CuSiSO2 (Pmc21, #26), at 2 GPa / rMS-RPBEl (remark: doubtful: the k-mesh, or the interpolation on it, may be too coarse) / magnetic moment: 0.1 μ_B/atom
Ni2RhTa (I-4m2, #119) / PBEsol (remark: without LO-TO splitting) / highest phonon wavenumber at q = 0 (without LO–TO splitting): 241 cm^-1
IrO2 (P42/mnm), +2% uniaxial strain along [100] / HSE06 (remark: without LO-TO splitting) / highest phonon wavenumber at q = 0 (without LO–TO splitting): 765 cm^-1 [experimental value: unstrained IrO2 (rutile, P42/mnm): highest zone-centre phonon 752 cm⁻¹ (Raman scattering)]
GaCo2Y3 (P4/mmm, #123), -0.75% biaxial strain in the (001) plane / r²SCAN / mean atomic volume: 21 A^3/atom
ordered Zr2PSe1.5S0.5 (Pm, #6) / HSE03+SOC (remark: doubtful: it includes the strain energy of another functional's geometry) / excess enthalpy over a mechanical mixture of R-3m Zr2PS2 and R-3m Zr2PSe2: 0.456 meV atom⁻¹
Ge2BiSbSe5 (Cm, #8), -0.5% uniaxial strain along [100] / evGW@r2SCAN / theoretical Eg^dir: 0.466 eV
Ca2PtAuN (P4/mmm), on the lattice of Ca2NiAuN / BLYP / DOS near EF (about ±0.2 eV): 0.335 states/eV per atom
ZrNbMoCu (F-43m) / SCAN / mean atomic volume: 17 A^3/atom
Ga2Cs2As2O (C2/m, #12) / PBEsol+D3 / formation energy from the elements: -0.9 eV atom⁻¹
Nb2TiMo (Fm-3m) / PBEsol / elastic modulus C44: 28.13 GPa / free-carrier plasma energy averaged over all directions: 7.628 eV / direction-averaged resistivity scaling figure of merit (ρ0λ): 4.540 10⁻¹⁶ Ω m² / Poisson's ratio (Hill): 0.403 / polycrystalline longitudinal elastic wave velocity vl: 5.340 km s⁻¹ / vt (polycrystal): 2.152 km s⁻¹
Al2Co (Fm-3m, #225) / optB88-vdW / elastic modulus C44: 47.33 GPa / Poisson's ratio (Hill): 0.312 / polycrystalline longitudinal elastic wave velocity vl: 6.632 km s⁻¹ / vt (polycrystal): 3.465 km s⁻¹ / ΘD (elastic): 468.1 K
Sr2GeTe5 (Cm) / PBEsol / formation energy from the elements: -0.8 eV atom⁻¹
CaSrPBr (R3m, #160) / r²SCAN / formation energy from the elements: -1.8 eV atom⁻¹
ordered Sn0.4Si0.6 (Imm2, #44), on the lattice of Ge2Si3 / TASK / theoretical energy gap: 0.0 eV
LiZrRuBi (F-43m) / HSE06 / theoretical energy gap: 1.1 eV
SiP (C2/m), -1.5% uniaxial strain along [010] / r2SCAN+D3(BJ) (remark: without LO-TO splitting) / highest phonon wavenumber at q = 0 (without LO–TO splitting): 560 cm^-1 [experimental value: unstrained SiP (Cmc21): highest zone-centre phonon 554 cm⁻¹ (polarised Raman)]
Zr2Se (P63/mmc, #194), +1.5% biaxial strain in the (11-20) plane, other dimensions held / PBEsol / lowest optical phonon frequency at Γ (imaginary shown as negative): 76.61 cm^-1
BaCu (P63/mmc) / PET-OMAD-S (machine-learned potential) / formation energy from the elements: 0.0 eV atom⁻¹
GaCo4Y (F-43m, #216) / mBEEF / magnetic moment: 0.8 μ_B/atom [experimental value: GaCo4Y (alloy, P6/mmm): saturation moment per atom 0.7167 μB (4 K, magnetisation to 9 T)]
NbLiSe3 (R3c, #161) / HISS+SOC / theoretical energy gap: 1.3 eV
Nb2Hf2CN3 (Pmmm, #47) / PBEsol / mean atomic volume: 11 A^3/atom
ordered Hf0.25Zr0.5Ti0.25O2 (Pm, #6), +3% biaxial strain in the (001) plane / PBEsol / strain energy per atom: 10.54 meV atom⁻¹ / average in-plane stress (tensile positive): 2.865 GPa
GaRhFeZr (F-43m, #216), at 3 GPa / HSE06 / theoretical energy gap: 0.9 eV
Ag3AsSe4 (P-43m), -2.4% biaxial strain in the (111) plane / HSE06 (remark: doubtful) / theoretical Eg^dir: 0.695 eV